First-principles data

formula, space group, system, experiment, theory, remark, result
Pd4 Zr3, R-3, "Pt at the Pd position (site 2 of 3), on 1 of 16 sublattice sites", -, r2SCAN, -, "near-Fermi-level density of states (DOS, window half-width ≈ 0.4 eV) 0.697 states/eV per atom"
TiCoSi, P31m, "Rh substituting for Ti, 1 in 9", -, r2SCAN, -, substitution energy 0.5 eV
LaCoGe3, I4mm, "(100) surface, 6.5 Å film", -, HSE06, -, "near-Fermi-level density of states (DOS, window half-width ≈ 0.2 eV) 0.299 states/eV per atom"
delafossite PdCoO2, -, "Cu at the Pd position, on 1 of 7 sublattice sites", -, r2SCAN, -, lattice parameter along the a axis 2.823 Å; c-axis length 17.67 Å; average nearest-neighbor distance at the 2-coordinate dopant site 1.919 Å; per-atom volume change ΔV/V_0 -0.668 %
Al1 Cu1 Ni1 Zr1, F-43m, "Ag at the Cu position, on 1 of 8 sublattice sites", -, r2SCAN, -, substitution energy 0.8 eV
Ca2 Zn3, P4/mbm, -, -, r2SCAN, -, atomic volume 23 Å^3/atom
ScRu6P4, P-6m2, "neutral Ru vacancy (11-fold site), 33-atom cell", -, PBEsol, -, "near-Fermi-level density of states (DOS, window half-width ≈ 0.4 eV) 0.510 states/eV per atom"
Ge1 Mn3 (10-11) surface, P63/mmc, film thickness 9.0 Å, -, HSE06, -, "near-Fermi-level density of states (DOS, window half-width ≈ 0.2 eV) 0.386 states/eV per atom; spin polarization P close to the Fermi level -16.61 %; maximum site-projected spin moment 3.838 Bohr magnetons"
Hf2ScNb5C8, Cmmm, far pair, -, mBEEF, -, "near-Fermi-level density of states (DOS, window half-width ≈ 0.4 eV) 0.283 states/eV per atom"
ordered WS1.4Se0.6, Cm, "Te at the Se position (site 3 of 3), on 1 of 9 sublattice sites", "WS1.4Se0.6 (alloy, P63/mmc): optical gap 1.81 eV (1 layer, micro-photoluminescence peak)", r²SCAN+D3(BJ), -, calculated largest E_g near the Fermi energy 1.109 eV; calculated energy of the lowest unoccupied state relative to the highest occupied state 1.109 eV
Ge3 Hf1 P1 Rh6, P-6m2, "neutral interstitial H, 33-atom supercell, referenced to the pure elements", -, PBEsol, -, formation energy 0.4 eV
Tl2Se5, C2/m, -, -, PET-OMat-S (machine-learned potential), -, E_form -0.2 eV atom⁻¹
Nb5Pd4As4, I4/m, -, -, r2SCAN, -, "near-Fermi-level density of states (DOS, window half-width ≈ 0.4 eV) 0.459 states/eV per atom"
ordered Hf0.5Zr0.25Ti0.25Se2, C2/m, "two-dimensional (2D) nanosheet, thickness of 2 layers", -, rVV10, -, electron affinity χ 5.4 eV
ordered Ga0.25Al0.75N, P21, "Ge at the Ga position, on 1 of 4 sublattice sites", -, LDA, doubtful: it includes the strain energy of another functional's geometry, substitution energy 3.0 eV
C1 Hf3 N3 Zr3, Cm, -, -, HISS, -, "near-Fermi-level density of states (DOS, window half-width ≈ 0.4 eV) 0.325 states/eV per atom"
Ca3 La1 Zn8, P3, "neutral vacant Ca site (next to 1 Ca, 3 La and 12 Zn), 36-atom supercell, referenced to the pure elements", -, PET-OMat-S (machine-learned potential), -, formation energy 0.8 eV
MgCdSSe, Pmn21, "(100) surface, 10.4 Å film", -, BLYP, -, calculated direct band gap 2.209 eV
BaCu2SnS4, P3121, -, -, MACE-MPA-0 (machine-learned potential), -, E_form -0.8 eV atom⁻¹
ordered PbS0.2Se0.8, I4/m, -, -, LDA (VWN), -, calculated band gap 0.3 eV
Au1 Mg4 Zn3, R-3m, -, -, PBEsol, -, atomic volume 17 Å^3/atom
Ru6 V1 W1, P-6m2, "neutral vacant Ru site (site 1 of 2), 24-atom simulation cell", -, HSE06, -, "near-Fermi-level density of states (DOS, window half-width ≈ 0.4 eV) 0.748 states/eV per atom"
Ca2Mg3Ir, P63/mmc, -, -, PET-OMat-S (machine-learned potential), -, isotropic shear modulus μ (Hill approximation) 19.72 GPa; modulus of elasticity (Hill average) 51.53 GPa; elastic stiffness c11 57.03 GPa; elastic stiffness c12 31.92 GPa; elastic stiffness c13 33.22 GPa; elastic stiffness c33 102.0 GPa
ordered GaTe0.5S0.5, -, two-dimensional (2D) nanosheet, -, GAM, -, electron affinity χ 4.0 eV
ordered Si0.5Ge0.5, P-6m2, "neutral vacant Ge site (site 2 of 3), 36-atom host supercell, Ge-rich regime", -, PET-OMat-S (machine-learned potential), -, formation energy 3.3 eV
Cs2 H6 Si1, Fm-3m, "Ga at the Si position, on 1 of 8 sublattice sites", -, HLE17, -, calculated largest E_g near the Fermi energy 3.360 eV; calculated energy of the lowest unoccupied state relative to the highest occupied state 0.000 eV
Ag3 Al1 Au12, P4/mmm, "Hg at the Au position (site 2 of 5), on 1 of 24 sublattice sites", -, r2SCAN, -, lattice parameter along the a axis 4.180 Å; c-axis length 15.93 Å; average nearest-neighbor distance at the 12-coordinate dopant site 2.886 Å; per-atom volume change ΔV/V_0 0.775 %
Cr2PdTe6, -, "neutral Cr vacancy in a sheet, 36-atom cell", -, r2SCAN, -, WF 5.2 eV
Cs2SnCl4Br2, I4/mmm, -, -, HSE06, -, lattice parameter along the a axis 7.728 Å; c-axis length 10.65 Å
As2 Sb1 Sn1, R3m, "Cd at the Sb position, on 1 of 7 sublattice sites", -, r²SCAN+rVV10, "doubtful: the average over energy may be far from the value at the Fermi level itself, and can even change the other way", "near-Fermi-level density of states (DOS, window half-width ≈ 0.4 eV) 0.360 states/eV per atom"
Lu1 Po1, Fm-3m, -, a = 6.159 Å (X-ray diffraction), r2SCAN, -, lattice parameter along the a axis 6.209 Å; ρ_calc 10.65 g/cm^3; mean NN distance 3.104 Å; shortest interatomic distance d_min 3.104 Å
K2H2AlOF5, Cmcm, "Ge substituting for Al, 1 in 4", -, PBEsol, -, substitution energy 6.3 eV